DFT results

formula  symmetry  system  functional  result  experimental value
CdHg2Te3  #44  -  r2SCAN+rVV10  atomic volume 34.7 A^3/atom  -
Ag2RuSc8(100) surface  #12  -  r2SCAN  vacuum work function 3.52 eV  -
Nd2Hg5  Ibam  -  r2SCAN  width of the spectral range with hyperbolic behavior 0.00 eV; C* (CIE L*C*h) 4; color coordinate L* 80; color coordinate a* 4; CIELAB b* -1; smallest principal value of ħω_p 2.95 eV  -
ScGdO3  #62  temperature: 300  Boltzmann equation in the hybrid HSE06  phonon ⟨Γ/ω⟩ at 300 K (HSE06, BTE) 3.07 %; off-diagonal share of the lattice thermal conductivity at 300 K in an HSE06 BTE calculation 12.14 %  -
Y4CoCu3  Pm  -  r2SCAN  net magnetization 0.00 μ_B/atom  -
HgCaO2  #166  -  r2SCAN  lattice thermal conductivity along the most conductive direction at 300 K (BTE, r2SCAN) 21.53 W m-1 K-1; r2SCAN gain in phonon thermal conductivity at 300 K with all elements monoisotopic 1.6 %  -
Mg2SrAs2  #164  -  r2SCAN  lattice thermal conductivity along the most conductive direction at 300 K (BTE, r2SCAN) 8.30 W m-1 K-1  -
GeSe2  #43  wavelength: 470, thickness: 400, diameter: 20, bias: 0.8, gap: G0W0, bands: semilocal  G0W0 from r2SCAN, with r2SCAN's spin-orbit correction  theoretical photodiode E_g 3.00 eV  -
HoNi2Ge2  I4/mmm  -  r2SCAN+rVV10  bulk modulus B_0 137 GPa  -
TiCrC2  P63/mmc  (20-21) surface, no spin  PBEsol  γ_surf 2.90 J m⁻²  -
Sc5Te3(10-10) surface  #193  -  r2SCAN+rVV10  vacuum work function 3.53 eV  -
VGe2  #180  -  r2SCAN  atomic volume 14.4 A^3/atom  -
Al2BeO4  #62  -  r2SCANh  formation energy from the elements -3.26 eV per atom  formation enthalpy -2301 kJ/mol, or -3.407 eV/atom (298 K, Kubaschewski's thermochemical tables)
RaAs8  #2  -  r2SCAN  crystallographic density D_x 5.49 g/cm3; E_hull (compound itself excluded from the hull) 1 meV/atom; energy of cohesion 3.05 eV per atom  -
FeTi3  #71  -  r2SCAN  maximum atomic magnetic moment μ_max 1.20 Bohr magnetons; saturation magnetic polarisation J_s 0.09 T; modulus of the electron spin polarization P(E_F) 15 %  -
Pb2CuZr6(11-21) surface  #189  -  r2SCAN  γ_surf 1.54 J m⁻²  -
InHf3C2  #194  -  r2SCAN  atomic volume 15.9 A^3/atom  -
Y2Pd7Al12  P-6  -  a calculation of the electrons' pair interaction (RPA screening on LDA's bands)  dimensionless screened Coulomb repulsion μ 0.15  -
HfS2  #62  -  DD-RSH-CAM with spin-orbit coupling  theoretical electronic band gap 1.22 eV  HfS2 (P-3m1): band gap 1.96 eV (n-type)
TaGe2(10-11) surface  #180  -  PBEsol  vacuum work function 4.52 eV  -
HfZrPt6  P63/mmc  -  r2SCAN  current spin polarisation (positive for majority spin) 0.00 %; ħω_p (minimum over directions) 1.83 eV; ω_p (maximum over directions) 2.61 eV; ρ_0λ 66.8 10⁻¹⁶ Ω m²; product of bulk resistivity and mean free path along the most favourable axis 42.5 10⁻¹⁶ Ω m²; product of bulk resistivity and mean free path along the least favourable axis 93.6 10⁻¹⁶ Ω m²  -
Ta2MgSr3O9  #164  -  r2SCAN  formation energy from the elements -3.32 eV per atom  -
WBi2O6  #41  -  r2SCAN+rVV10  crystallographic density D_x 9.46 g/cm3; E_hull (compound itself excluded from the hull) -49 meV/atom; energy of cohesion 5.30 eV per atom  WBi2O6 (Pca21): density 9.5 g/cm³
MnSrS2(100) surface  #62  -  r2SCAN+rVV10  γ_surf 0.75 J m⁻²  -
Ag2InAlO4  P-3m1  -  an optimally tuned hybrid (PBE-based)  SR exact-exchange weight from optimal tuning 34.3 %; spread of the Wannier function used for tuning 0.90 Å²  -
Ti2Si(211) surface  #140  -  PBEsol  vacuum work function 4.25 eV  -
AuZr3S  #63  -  r2SCAN+rVV10  atomic volume 20.0 A^3/atom  -
tetragonal MoB(001) surface  -  -  PBEsol  γ_surf 3.22 J m⁻²  -
CdSr3Li3  #44  -  r2SCAN  atomic volume 36.1 A^3/atom  -
RuMnAs  #189  -  r2SCAN  maximum atomic magnetic moment μ_max 3.90 Bohr magnetons; modulus of the electron spin polarization P(E_F) 50 %; FM stabilisation energy against the most favourable competing order 37 meV per magnetic atom  -
WTiCa2O6  #14  gap: HSE06, wavelength: 470, thickness: 500  r2SCAN+U with independent particles and HSE06's gap  polarization-dependent absorption edge shift 0.13 eV; α(470 nm) 0.63 per μm; photovoltaic efficiency limit for an absorber thickness of 500 nm 10.5 %; independent-particle electronic dielectric constant 7.14  -
CuPd8Sb2  #71  -  the Boltzmann equation for a metal (r2SCAN, scaled by Ziman's formula, with PBEsol's spin-orbit correction)  ρ_ph(77 K) from Ziman's formula (r2SCAN, with any SOC correction) 2.07 μΩ cm  -